Simulation summary

- CdZn4S5 (space group P3m1): DFT (PBE) theoretical energy band gap 1.52 eV; vs measured: CdZn4S5 (alloy, F-43m): band gap 3.25 eV (film, 190 nm, optical absorption)
- AuAsF4 (space group Cmmm): HSE06@PBE theoretical energy band gap 1.71 eV
- cesium indium scandium hydride (Cs$_{2}$InScH$_{6}$) (space group Fm$\bar{3}$m, cubic), cell parameters taken from Cs$_{2}$InAlH$_{6}$: r2SCAN meta-GGA theoretical energy band gap 0.67 eV
- iron nickel oxide (FeNi$_{2}$O$_{4}$) (space group Fd$\bar{3}$m, cubic), -2.25% (001) biaxial strain, out-of-plane dimension fixed: LDA (VWN) (remark: doubtful) theoretical energy band gap 0.00 eV
- osmium cobalt nickel silicide (OsCoNiSi$_{6}$) (space group P3m1, trigonal): DFT (PBE) theoretical energy band gap 0.00 eV
- strontium lanthanum bismuth oxide (Sr$_{2}$LaBiO$_{6}$) (space group P4/mmm, tetragonal): HSE06 hybrid DFT theoretical energy band gap 0.00 eV
- Mn$_{3}$Zn$_{2}$Tl intermetallic (space group P4/mmm, tetragonal): revPBE theoretical energy band gap 0.00 eV
- ordered Hg$_{0.5}$Zn$_{0.5}$Se (space group P3m1, trigonal): TASK theoretical energy band gap 1.01 eV
- iron silicide (Fe$_{2}$Si$_{3}$) (space group P$\bar{4}$c2, tetragonal): DFT (PBE) theoretical energy band gap 0.24 eV
- GaAl$_{6}$NAs$_{6}$ (space group Imm2, orthorhombic): PBE+D3 theoretical energy band gap 0.95 eV
- AlB$_{3}$N$_{4}$ (space group Pm, monoclinic), [100] axis strained uniaxially by +1%: DFT-LDA theoretical energy band gap 2.65 eV
- diamond-cubic germanium, at a pressure of 1.5 GPa: GW (G₀W₀@PBE) theoretical energy band gap 0.90 eV
- Cs2CdSe2O6 (space group R-3m): PBE0@PBE theoretical energy band gap 5.98 eV
- AgInBi intermetallic (space group Imm2, orthorhombic), [010] axis strained uniaxially by -2%: DFT (PBEsol) theoretical energy band gap 0.00 eV
- Ni$_{5}$Zn$_{2}$Al$_{3}$ intermetallic (space group P4/mmm, tetragonal), -1% biaxial strain parallel to (100): DFT-LDA theoretical energy band gap 0.00 eV
- zinc-blende GaP (space group F-43m), on the lattice of AlP: r2SCAN meta-GGA theoretical energy band gap 1.91 eV; vs measured: GaP (F-43m): band gap 2.24 eV (p-type)